In experiments on RhSi (P21/c), the volume is 13.04 Å³/atom (diffraction).
Q: What does GGA-PBE give for B20 rhodium monosilicide in P2_13, no. 198?
A: The volume is 13.1 A^3/atom.